DFT results

We ran HSE06@PBE on SiWO5 (space group I4mm) (at 3 GPa) and found that its calculated lowest direct band-gap energy E_dir is 3.522 eV.
When Sr2HfRuO6 (space group C2/m) is calculated with vdW-DF-cx, the DOS near E_F (about ±0.2 eV) is 0.287 states/eV per atom, the near-E_F spin polarization is -93.91 % and the maximum spin magnetic moment on a single atom is 1.379 μB.
We ran DFT-LDA on Al2Cu (space group Immm) and found that its DOS near E_F (about ±0.2 eV) is 0.345 states/eV per atom and its average electron speed at the Fermi level is 10.89 10⁵ m/s.
When calcium disilicide (CaSi2) (space group P4332) is calculated with DFT (PBE), the volume per atom is 21.6 A^3/atom. Measurements on CaSi2 (P-3m1) find a volume of 22.25 Å³/atom (diffraction).
When lutetium hexaboride (LuB6) (space group Pm-3m) is calculated with r2SCAN+rVV10, the bulk modulus K is 182 GPa.
We ran WC on cupric oxide (CuO) (space group P42/mmc) and found that its DOS near E_F (about ±0.2 eV) is 0.559 states/eV per atom and its average electron speed at the Fermi level is 2.964 10⁵ m/s.
We ran DFT-LDA on silver(II) oxide (AgO) (space group P42/mmc) (+1.5% biaxial strain in the (001) plane) (remark: without LO-TO splitting) and found that its highest phonon wavenumber at q = 0 (without LO–TO splitting) is 504 cm⁻¹.
When YRu3Si2 (space group P6/mmm) (-3% biaxial strain in the (0001) plane) is calculated with PET-OMAD-S (machine-learned potential), the volume per atom is 15.2 A^3/atom.